Within HSE06, tetragonal MgZnO₂ (P4̄m2) (under uniaxial strain of -1% in the [001] direction) is found to have a theoretical lowest direct bandgap of 3.698 eV. Experiment gives MgZnO2 (alloy, P63mc) a band gap of 4.5 eV (film).

monoclinic In₂PbBr₂I₂ (C2/m) was studied in GLLB-SC, where its theoretical electronic band gap equals 2.72 eV.